First-principles data

r2SCAN run on Si2CN4 in Aea2, +1.2% uniaxial strain along [100] finished: calculated smallest direct gap = 4.984 eV
r2SCAN run on SrCaZnAs2 in Cmc21, no. 36, biaxially strained by -0.8% in the (100) plane finished: volume = 25 Å³/atom
HSE12 run on RbNaLi2Se2 in P4mm, on the lattice of RbNaLi2S2 finished: calculated smallest direct gap = 3.440 eV
PBEsol+SOC run on MgZrNi2 in Fm-3m finished: calculated band gap = 0.0 eV
r2SCAN+D3(BJ) run on RbHS in I4/m, no. 87 finished: volume = 22 Å³/atom
r2SCAN run on MoRu3 in Pmm2 finished: phonon-limited resistivity at 300 K = 17 μΩ cm
r2SCAN run on V2MoCr in Fm-3m (remark: without LO-TO splitting) finished: highest zone-center phonon frequency = 307 cm-1
HSE06 run on Ba3Be3AsP2H3 in R3 (remark: doubtful: it includes the strain energy of another functional's geometry) finished: energy of mixing from BaBePH and BaBeAsH in the P3m1 structure = 0.043 meV/atom
PET-OMAD-S (machine-learned potential) run on Sn4ZnSe5 in I4 finished: volume = 25 Å³/atom
HSE06 run on CdZn2Se3 in P3m1, no. 156 finished: calculated smallest direct gap = 1.790 eV
r2SCAN run on NbNi4Ga in C2/m, +1% biaxial strain in the (010) plane finished: longest distance from Ni to its first shell of neighbours = 2.770 Å, strain normal to the (010) plane = -1.403 %
PBEsol run on CuNiO2 in C2/m, no. 12 finished: net magnetic moment = 0.2 μB/atom
DD-RSH-CAM run on Ge3HfO8 in Cmmm, no. 65 finished: calculated band gap = 5.4 eV
PBEsol run on Sr2Ag in Pnnm, no. 58, at p = 4 GPa finished: volume = 35 Å³/atom
HSE06 run on LiTiPdGa in F-43m finished: calculated smallest direct gap = 1.676 eV
PBEsol run on Sc3RuGaAl2Ge2 in Amm2, no. 38 finished: elastic Debye temperature = 472.2 K
r2SCAN run on Ti3Au in P4/mmm, no. 123 finished: elastic constant C13 = 121.7 GPa, elastic constant C33 = 155.4 GPa, elastic constant C44 = 89.24 GPa, Poisson's ratio (Hill average) = 0.330, longitudinal speed of sound in a polycrystal = 4.928 km/s, transverse speed of sound in a polycrystal = 2.482 km/s
r2SCAN run on YIn2AlN4 in I-4, no. 82 finished: elastic constant C33 = 189.8 GPa, elastic constant C44 = 74.17 GPa, Poisson's ratio (Hill average) = 0.339, longitudinal speed of sound in a polycrystal = 6.190 km/s, transverse speed of sound in a polycrystal = 3.057 km/s, elastic Debye temperature = 417.0 K
LDA run on NbAs in I41md, no. 109, +3.6% shear, axes [100] and [001] finished: energy relative to the unstrained cell = 5.794 meV/atom, shear stress = 3.339 GPa
r2SCAN+rVV10 run on VPtS3Te in P3m1, no. 156, in the SnPtS3Te lattice finished: density of states within about 0.2 eV of the Fermi level = 0.392 states/eV per atom, spin polarisation near the Fermi level = 80.17 %, largest spin moment on one atom = 1.572 μB
LDA run on In2PBi in I-42d, no. 122 finished: lowest optical phonon at the zone centre (negative if imaginary) = 35.36 cm⁻¹
PBEsol run on CaC2N2Se2 in C2/c, no. 15, uniaxial [010] strain of +2.4% (remark: without LO-TO splitting) finished: highest zone-center phonon frequency = 2021 cm-1
HSE06 run on ZnHfBi in P4/nmm, no. 129 finished: volume = 22 Å³/atom
LDA run on BiTe in Fm-3m, no. 225 finished: volume = 32 Å³/atom; vs experimental value: volume = 33.85 Å³/atom (diffraction)
HSE06 run on BaCaMg in I4mm, +2% biaxial strain in the (110) plane finished: calculated band gap = 0.0 eV
PET-MAD-S 1.6 (machine-learned potential) run on CuAl2-type Ta2Ni, biaxially strained by -1.5% in the (001) plane finished: lowest optical phonon at the zone centre (negative if imaginary) = 96.38 cm⁻¹
PET-MAD-S 1.6 (machine-learned potential) run on BeZnSi2Bi4 in I-4, no. 82 finished: shear modulus (Hill average) = 25.72 GPa, Young's modulus (Hill average) = 65.08 GPa, elastic constant C11 = 68.81 GPa, elastic constant C12 = 34.60 GPa, elastic constant C13 = 34.43 GPa, elastic constant C33 = 71.09 GPa
PBEsol run on YIr3B2 in P6/mmm, no. 191 finished: density = 14.42 g/cm³, mean distance to the nearest neighbour = 2.360 Å, lattice constant a = 5.410 Å, lattice constant c = 3.121 Å, mean distance from the Y site to its 20 nearest neighbours = 3.123 Å
PET-OMAD-S (machine-learned potential) run on CoAl in R-3m finished: shear modulus (Hill average) = 114.3 GPa, Young's modulus (Hill average) = 283.0 GPa, elastic constant C11 = 287.0 GPa, elastic constant C12 = 126.5 GPa, elastic constant C44 = 144.9 GPa, Poisson's ratio (Hill average) = 0.238; vs experimental value: CoAl (B2, Pm-3m): Young's modulus = 294 GPa
BEEF-vdW run on NiSn in P213, no. 198 finished: volume = 17 Å³/atom; vs experimental value: NiSn (P63/mmc): volume = 18.18 Å³/atom (diffraction)
PET-OMat-S (machine-learned potential) run on TaNi2Ga in P4/mmm finished: shear modulus (Hill average) = 64.89 GPa, Young's modulus (Hill average) = 173.7 GPa, elastic constant C11 = 232.8 GPa, elastic constant C12 = 160.9 GPa, elastic constant C13 = 152.3 GPa, elastic constant C33 = 221.7 GPa
HSE06 run on Pb3Si5 in Pmm2, no. 25 finished: density of states within about 0.4 eV of the Fermi level = 0.176 states/eV per atom